formula  space group  system  theory  remark  result  expt.
orthorhombic LuFeO3  Pnma, No. 62  -  optB88-vdW  in its own antiferromagnetic order  net magnetic moment 0.00 μB per atom  saturation moment per atom = 0.0108 μB (orthoferrite, in a saturating field, weak ferromagnetic moment of canted antiferromagnet)
1:2 ordered perovskite barium magnesium niobate  -  -  B3LYP  -  lattice constant a 5.830 Å; lattice constant c 7.156 Å  a = 5.774, c = 7.087 Å (diffraction)
PbFCl-type lanthanum oxychloride  -  r2SCAN-optimized structure  HISS  -  computed band gap 6.39 eV  -
Pr3Ga3Ge2O10S3  P-62c  -  vdW-DF2  -  formation energy -2.28 eV per atom  -